DFT results

tetragonal CsZnAs (P4/nmm)
functional: PET-OMAD-S (machine-learned potential)
elastic constant C44: 23.22 GPa
Poisson's ratio (Hill average): 0.192
longitudinal speed of sound in a polycrystal: 3.079 km/s
transverse speed of sound in a polycrystal: 1.901 km/s
elastic Debye temperature: 207.2 K

tetragonal YZr<sub>2</sub>Cu (P4mm)
functional: SCAN
volume: 22 Å³ per atom

BiSbAs2 (R3m), -1% uniaxial strain along [1-100]
functional: optPBE-vdW
remark: doubtful
mean Fermi velocity: 4.877 10⁵ m/s

cubic TaCr<sub>2</sub> (Fd-3m), +0.75% (111) biaxial strain
functional: HSE06 hybrid DFT
remark: without LO-TO splitting
highest zone-center phonon: 411 cm⁻¹

orthorhombic MgGeAsP (I2<sub>1</sub>2<sub>1</sub>2<sub>1</sub>)
functional: DFT (PBEsol)
remark: without LO-TO splitting
highest zone-center phonon: 363 cm⁻¹

cubic Cr<sub>2</sub>Co (Fd-3m)
functional: r2SCAN meta-GGA
volume: 11 Å³ per atom

tetragonal Hf<sub>2</sub>TaMo<sub>3</sub> (P4mm)
functional: PET-OMat-S (machine-learned potential)
remark: without LO-TO splitting
highest zone-center phonon: 253 cm⁻¹

orthorhombic Cu<sub>3</sub>TaS<sub>2</sub>Te<sub>2</sub> (Cmm2)
functional: DFT (PBEsol)
lowest optical phonon at the zone centre (negative if imaginary): 68.10 cm⁻¹

cubic HfV<sub>4</sub>W (F-43m)
functional: HSE06 hybrid DFT
calculated band gap: 0.0 eV

trigonal MgCd<sub>5</sub>S<sub>2</sub>Te<sub>4</sub> (P3m1), external pressure of 3 GPa
functional: DFT (PBEsol)
calculated smallest direct gap: 0.189 eV

monoclinic Ca<sub>6</sub>Se<sub>3</sub>S<sub>2</sub> (C2/m)
functional: DFT-LDA
remark: doubtful: the gap is so narrow that the bands may be crossed or inverted
calculated band gap: 0.1 eV

K2CaH3F (Immm), +1% biaxial strain in the (001) plane, other dimensions held
functional: HSE06 hybrid DFT
lowest optical phonon at the zone centre (negative if imaginary): 56.47 cm⁻¹

orthorhombic Na<sub>2</sub>PbCl<sub>4</sub> (Cmmm)
functional: HSE06 hybrid DFT
calculated smallest direct gap: 4.843 eV

orthorhombic La<sub>2</sub>ZrNbGe<sub>2</sub> (Immm)
functional: r2SCAN meta-GGA
lowest optical phonon at the zone centre (negative if imaginary): 72.36 cm⁻¹

Ca3NbVO8 (Cm)
functional: r2SCAN+D3(BJ)
formation energy: -3.1 eV per atom

orthorhombic SrCaPdGa (Amm2)
functional: rMS-RPBEl
density of states within about 0.2 eV of the Fermi level: 0.573 states/eV per atom
mean Fermi velocity: 4.887 10⁵ m/s

orthorhombic CsAuTe (Cmcm)
functional: r2SCAN meta-GGA
calculated smallest direct gap: 2.201 eV

rhombohedral Ag<sub>3</sub>TiF<sub>7</sub> (R3m), under uniaxial strain of +2% in the [11-20] direction
functional: r2SCAN meta-GGA
energy relative to the unstrained cell: 0.692 meV/atom
uniaxial stress, positive in tension: 0.809 GPa

orthorhombic K<sub>4</sub>Ca<sub>2</sub>Cd<sub>2</sub>BiSb<sub>3</sub> (Fmm2)
functional: DFT-LDA
electron effective mass: 0.10 electron masses

Rb2LuGaBr3Cl3 (P1)
functional: DSH+SOC
calculated band gap: 5.5 eV

tetragonal NbMoV<sub>4</sub> (I-4m2)
functional: DFT (PBEsol)
density of states within about 0.4 eV of the Fermi level: 0.864 states/eV per atom
highest zone-centre vibration of the computed cell: 411.9 cm⁻¹
energy of mixing from NbV2 and MoV2 in the Fd-3m structure: -26.62 meV/atom

Cs2AgCl (Cmcm)
functional: AM05
remark: doubtful: it includes the strain energy of another functional's geometry
formation energy: -0.9 eV per atom

HfSi5C4Ge2 (P3m1)
functional: HSE06 hybrid DFT
calculated band gap: 0.0 eV

Ag2PbZrS2Se2 (C2)
functional: r2SCAN meta-GGA
volume: 26 Å³ per atom

CrIrTe (Cmcm), +2.4% shear strain between [010] and [001]
functional: r2SCAN+D3(BJ)
lowest optical phonon at the zone centre (negative if imaginary): 79.09 cm⁻¹

monoclinic Bi<sub>2</sub>Te<sub>3</sub> (C2/m)
functional: vdW-DF2
volume: 41 Å³ per atom
lab value: Bi2Te3 (R-3m): volume = 33.95 Å³/atom (diffraction)

monoclinic CsBiSeS (Cm)
functional: PET-OMAD-S (machine-learned potential)
bulk modulus: 35 GPa

cubic NbRuP (F-43m)
functional: HSE06 hybrid DFT
electron effective mass: 0.28 electron masses

Pb4CdSnS6 (P-3m1)
functional: PET-MAD-S 1.6 (machine-learned potential)
bulk modulus: 59 GPa

antimonselite (Sb<sub>2</sub>Se<sub>3</sub>), under uniaxial strain of -2% in the [001] direction
functional: MACE-MPA-0+D3(BJ) (machine-learned potential)
energy relative to the unstrained cell: 1.223 meV/atom
uniaxial stress, positive in tension: -0.722 GPa

tetragonal BeZn<sub>4</sub>STe<sub>4</sub> (I-4)
functional: r2SCAN+D3(BJ)
static dielectric constant: 10

hexagonal ScAgGa (P-6m2), under uniaxial strain of +0.75% in the [1-100] direction
functional: HSE06 hybrid DFT
lowest optical phonon at the zone centre (negative if imaginary): 93.41 cm⁻¹